Calculated properties

* RuCuGa6 (#187): PET-OMat-S (machine-learned potential) average volume per atom 16.4 Å^3/atom
* Al3PAs2 (#36), -1.5% uniaxial strain along [010]: HSE06@PBE calculated lowest direct band-gap energy E_dir 2.728 eV
* Ga4Al2PAs5 (#8), +3% biaxial strain in the (100) plane: GFN1-xTB (tight binding) average volume per atom 24.0 Å^3/atom
* BaAl2PbO6 (#155): PBE average volume per atom 11.7 Å^3/atom
* rutile titanium(IV) oxide, +1.5% uniaxial strain along [110]: HSE06 calculated band gap 3.32 eV [experiment: unstrained TiO2 (rutile, P42/mnm): band gap 3.0 eV (direct)]
* HCrO2 (Pnma): PBEsol maximum local spin moment 2.733 μB
* AgCrSe2 (R3m): PBE+U maximum local spin moment 3.398 μB [experiment: ordered moment 2.53 μB (for Cr, at 1.5 K, by neutron diffraction, on a powder)]
* ditantalum pentoxide (#59), +2.25% biaxial strain in the (001) plane: PBEsol (remark: doubtful) average nearest-neighbor distance 1.958 Å, distance from tantalum to the closest atom in its first coordination shell 1.926 Å, strain perpendicular to the (001) plane -0.459 %
* lanthanum aluminum germanide (#187): PBEsol ΔEf -0.71 eV per atom
* CuInV2O6 (P4/mmm): PET-OMat-S (machine-learned potential) average volume per atom 11.3 Å^3/atom
* HfO2 (Pca21), +1.5% biaxial strain in the (001) plane, other dimensions held: PBE calculated band gap 4.36 eV [experiment: HfO2 (phase not stated): band gap 5.6 eV (approximate, gate dielectric)]
* Zn4InGaO7 (#194), -2.4% biaxial strain in the (0001) plane: PBE CBM effective mass 0.17 m_e